Formula, Space group, System, Theory, Remark, Result, observed
SnGeO4, Cmmm, +1.5% shear strain between [010] and [001], GW (G0W0@PBE), -, calculated minimum direct band gap 2.092 eV, -
intermetallic NiPtAgAl, No. 216, -, revPBE, -, electronic DOS in a window of about ±0.2 eV centered on the Fermi energy 0.546 states/eV per atom; Fermi-surface average of vF 5.612 10⁵ m/s, -
PbSrTi2O6 (lead strontium titanium oxide), No. 25, lattice fixed to that of BaSrTi2O6, PBEsol+U, -, calculated electronic band gap 2.47 eV, Pb0.5Sr0.5TiO3 (alloy): optical gap = 3.55 eV (film)
BiAl3O6 (bismuth aluminum oxide), No. 146, -, r2SCAN, -, cell volume per atom 10.0 Å^3/atom, -
ordered Ti0.5Zr0.5Se2, No. 164, -, rev-vdW-DF2, -, ρ 5.442 g cm⁻³; mean nearest-neighbour (NN) spacing 2.629 Å; lattice constant a 3.649 Å; c-axis lattice parameter 24.07 Å; average of the 6 shortest interatomic distances from the Ti site 2.583 Å, -
arsenopyrite (AsFeS), -, -, PBE, doubtful, electron effective mass m* 2.60 m_0, -
intermetallic LaBi2, No. 64, +1% (010) biaxial strain, PBEsol, -, cell volume per atom 32.3 Å^3/atom, -
tetragonal NbRu, -, -, r2SCAN, -, electronic DOS in a window of about ±0.2 eV centered on the Fermi energy 1.137 states/eV per atom; Fermi-surface average of vF 4.692 10⁵ m/s, -
ceria (CeO2), Fm-3m, +1% biaxial strain in the (001) plane, PBEsol, -, ρ 7.169 g cm⁻³; mean nearest-neighbour (NN) spacing 2.348 Å; distance from oxygen to the closest atom in its first coordination shell 2.348 Å; longest center-to-vertex distance in the O coordination polyhedron 2.348 Å; strain perpendicular to the (001) plane -0.601 %, "unstrained CeO2 (fluorite, Fm-3m): density = 7.216 g/cm³ (299 K, X-ray density)"
SrIn2P2 (strontium indium phosphide), No. 194, "ε = +3% along [0001], all other strain components zero", HSE06@PBE, -, calculated electronic band gap 1.03 eV, -
O3SiZn, No. 155, "ε = +4.5% along [11-20], all other strain components zero", PBEsol, -, hole eff. mass (directional harmonic avg.) 1.264 m_0; strain energy 17.78 meV/atom; uniaxial stress σ (positive in tension) 13.93 GPa, -
Br2CsIPb, No. 123, -, r2SCAN+D3(BJ), -, hole eff. mass (directional harmonic avg.) 0.163 m_0, -
BN, -, sheet, r2SCAN+D3(BJ)-ATM, -, calculated minimum direct band gap 5.376 eV, -
TiS2 (titanium sulfide), No. 164, +1.5% (0001) biaxial strain, PBE+D3(BJ), -, strain perpendicular to the (0001) plane -0.566 %, -
WO3 (tungsten oxide), No. 113, -, PET-MAD-S 1.6 (machine-learned potential), -, ΔE (vs. Pm-3m phase) -40.53 meV/atom, -
ZrTaGe2 (zirconium tantalum germanide), No. 25, -, PBEsol, -, longest center-to-vertex distance in the Ta coordination polyhedron 3.094 Å, -
O6Si2Ti, No. 21, +1% (001) biaxial strain, rigid-ion Morse (force field), -, strain energy 1.132 meV/atom; mean biaxial stress (tension positive) 1.167 GPa, -
Sr2PbNbO6 (strontium lead niobium oxide), No. 225, -, rSCAN, -, electronic DOS in a window of about ±0.2 eV centered on the Fermi energy 0.179 states/eV per atom, -
MnTi2HfO6, R3, -, PET-OMat-S (machine-learned potential), without LO-TO splitting, highest Γ-point phonon frequency 562 cm⁻¹, -
HfZrNb2O8 (hafnium zirconium niobium oxide), No. 25, +1.5% (001) biaxial strain, PBE, -, strain energy 8.004 meV/atom; mean biaxial stress (tension positive) 7.826 GPa, -
TaMoS4 (tantalum molybdenum sulfide), -, "ultrathin sheet, lattice fixed to that of TaMoSe4", PBEsol, -, E_vac − EF 6.09 eV, -
MgSnO2, P4mm, -, PBE+D3(BJ), -, cell volume per atom 17.1 Å^3/atom, -
ordered Ga0.5Al1.5Se3, No. 8, -, HSE06@PBE, -, calculated minimum direct band gap 1.732 eV, -
RuNi2Cu2, C2/m, +1.5% biaxial strain in the (100) plane, PBEsol, -, lattice constant a 7.979 Å; lattice parameter b 3.600 Å; c-axis lattice parameter 5.745 Å; ρ 9.900 g cm⁻³; mean nearest-neighbour (NN) spacing 2.479 Å; distance from nickel to the closest atom in its first coordination shell 2.492 Å, -
GaAlO3, R3m, -3% uniaxial strain along [1-100], LDA, -, calculated electronic band gap 1.95 eV, "GaAlO3 (alloy, R-3c): band gap = 6.45 eV (film, XPS energy-loss onset)"
CN2Ti3, No. 12, -, r2SCAN, -, lattice constant a 9.540 Å; lattice parameter b 4.266 Å; c-axis lattice parameter 6.044 Å; ρ 5.224 g cm⁻³; mean nearest-neighbour (NN) spacing 2.117 Å; angle β between the conventional lattice vectors a and c 108.4 deg, -
ordered Ga0.5Al0.5N, No. 160, -, PBE0@PBE, -, calculated minimum direct band gap 4.432 eV, -
Y2ScGaN4, R-3m, -, TPSS, -, hole eff. mass (directional harmonic avg.) 0.555 m_0, -
Cr2WMoN4 (chromium tungsten molybdenum nitride), No. 156, -, PBEsol, doubtful, electronic DOS in a window of about ±0.4 eV centered on the Fermi energy 0.588 states/eV per atom, -
ordered Sn0.5Si0.5O2, No. 3, "ε = +2% along [010], all other strain components zero", PBEsol+D3, -, calculated minimum direct band gap 2.112 eV, -
ordered Ge0.75Si0.25, No. 115, -, GFN1-xTB (tight binding), -, calculated electronic band gap 0.20 eV, -
ScLuO3 (scandium lutetium oxide), No. 167, -, HSE06+D3(BJ)-ATM, -, calculated minimum direct band gap 4.752 eV, -